Computed values

phenacite-type germanium nitride, uniaxially strained by -1.5% along [0001]
functional: SevenNet-l3i5+D3(BJ) (machine-learned potential)
strain energy: 3.016 meV atom⁻¹
σ$_{uniaxial}$ (tensile > 0): -5.214 GPa

Cs$_3$La$_3$Si$_2$Br$_4$ in Cc
functional: DFT (PBE)
remark: without LO-TO splitting
ω$_{max}$(Γ): 287 1/cm

RuAl$_2$B$_6$ in R$\bar{3}$m
functional: DFT (PBE)
atomic volume: 9 A^3/atom

ordered Mg$_{0.75}$Zn$_{0.25}$O in Pm$\bar{3}$m, uniaxially strained by -3% along [111]
functional: DFT (PBE)
remark: doubtful
harmonic mean of the directional hole effective masses: 0.965 m0

anatase titanium dioxide in I4$_1$/amd, ε$_{biax}$ = -2.4% in the (001) plane
functional: DFT (PBE)
strain energy: 11.00 meV atom⁻¹
mean biaxial stress (tension positive): -6.098 GPa

Al$_4$ZrC$_4$ in P$\bar{3}$m1, uniaxially strained by +2% along [1$\bar{1}$00]
functional: r2SCAN meta-GGA
unit cell dimension a: 3.385 Å
lattice parameter c: 21.94 Å
crystal density: 3.820 g/cm3
⟨d$_{NN}$⟩: 2.042 Å
minimum first-shell distance around Al: 1.916 Å
distance from Al to its farthest first-shell neighbor: 2.221 Å
experiment: unstrained Al4ZrC4 (P-3m1): a = 3.325, c = 21.972 Å (X-ray powder diffraction)

MnFe$_3$ in P4/mmm, ε$_{biax}$ = -2% in the (110) plane
functional: SevenNet-l3i5 (machine-learned potential)
remark: doubtful: it relaxed to a cell whose proportions differ from the given one's by over 8%
strain energy: 2.276 meV atom⁻¹
mean biaxial stress (tension positive): -1.550 GPa

nickel monoaluminide (NiAl) in R$\bar{3}$m, uniaxially strained by +0.8% along [1$\bar{1}$00]
functional: MEAM (force field)
atomic volume: 13 A^3/atom
experiment: unstrained NiAl (Pm-3m): volume 11.96 Å³/atom (diffraction)

AlW$_3$Mo$_4$ in P2, [010], [100] shear strain component = +1.2%
functional: DFT (PBEsol)
D(E) averaged from about 0.2 eV below to about 0.2 eV above E$_F$: 0.555 states/eV per atom
strain energy: 0.737 meV atom⁻¹
stress in shear: 1.291 GPa

WTa$_3$O$_8$ in Cmmm, ε$_{biax}$ = +1% in the (001) plane
functional: DFT (PBE)
distance from Ta to its farthest first-shell neighbor: 2.100 Å
out-of-plane strain normal to (001): -0.828 %

Cr$_3$Co$_2$Si in Fd$\bar{3}$m
functional: DFT (PBE)
atomic volume: 12 A^3/atom

TaAl in P$\bar{6}$m2
functional: DFT (PBE)
remark: doubtful: it includes the strain energy of another functional's geometry
formation enthalpy: -0.2 eV atom⁻¹
experiment: TaAl (phase not stated): formation enthalpy -19.2 kcal/mol (298 K)

MgCaAl4O8 in F-43m
functional: PBE0@PBE
computed E$_g$: 7.0 eV

B1 lithium chloride, ε$_{biax}$ = +1% in the (110) plane
functional: r2SCAN meta-GGA
computed E$_g$: 7.2 eV
experiment: unstrained LiCl (rock salt, Fm-3m): band gap 9.4 eV (mostly low-temperature values)

LuAl$_3$O$_6$ in R3
functional: PBEsol+D3(BJ)
lowest ω$_{opt}$(Γ) (< 0 if imaginary): 148.9 1/cm

zincblende Si$_{0.5}$Sn$_{0.5}$
functional: HSE06 hybrid DFT
computed minimum direct band gap: 1.431 eV